Simulation summary

double perovskite AgCs2AsCl6 (space group No. 225) by WC => hole effective mass (harmonic mean over directions) 0.441 m_e
cubic BaTiO3 (space group Pm-3m), -0.5% uniaxial strain along [110] by GLLB-SC (remark: doubtful) => hole effective mass (harmonic mean over directions) 1.389 m_e
phosgenite-type Pb2CO3Br2 by WC => hole effective mass (harmonic mean over directions) 0.900 m_e
GeBiSb3Te7 (space group P3m1), -1.2% biaxial strain in the (0001) plane by rev-vdW-DF2 (remark: doubtful: the gap is so narrow that the bands may be inverted) => hole effective mass (harmonic mean over directions) 0.046 m_e
PbMgGe2N4 (space group No. 8), 8 GPa by rev-vdW-DF2 (remark: doubtful) => hole effective mass (harmonic mean over directions) 0.909 m_e
titanium orthosilicate (space group No. 13), 8 GPa by rVV10 (remark: doubtful) => hole effective mass (harmonic mean over directions) 1.616 m_e
MoW2O9 (space group No. 164) by TPSS (remark: doubtful) => hole effective mass (harmonic mean over directions) 1.657 m_e
VBi2SbO8 (space group No. 82) by DFT-PBEsol => hole effective mass (harmonic mean over directions) 1.203 m_e
TiLi8O6 (space group No. 148) by DFT-PBEsol => hole effective mass (harmonic mean over directions) 1.161 m_e
Ba2ZrHfO6 (space group P4/mmm) by vdW-DF-C09 (remark: doubtful) => hole effective mass (harmonic mean over directions) 1.211 m_e
Li8SiGeO8 (space group No. 38) by DFT-PBE (remark: doubtful) => hole effective mass (harmonic mean over directions) 2.999 m_e
GaAl3O6 (space group R3), +2% uniaxial strain along [0001] by DFT-PBEsol (remark: doubtful) => hole effective mass (harmonic mean over directions) 1.838 m_e
ZnCdMgO3 (space group No. 156), biaxially strained by -3% in the (0001) plane, cell otherwise fixed by DFT-PBE => hole effective mass (harmonic mean over directions) 1.012 m_e
GeZrO4 (space group No. 7) by PBE+U (remark: doubtful) => hole effective mass (harmonic mean over directions) 3.323 m_e
orthorhombic germanium monosulfide (space group No. 62) by GLLB-SC => hole effective mass (harmonic mean over directions) 0.649 m_e; vs experiment: hole mass = 1.59 m_e (orthorhombic layered, along b, 77 K, ARPES)
calcite lutetium borate by DFT-r2SCAN => hole effective mass (harmonic mean over directions) 1.329 m_e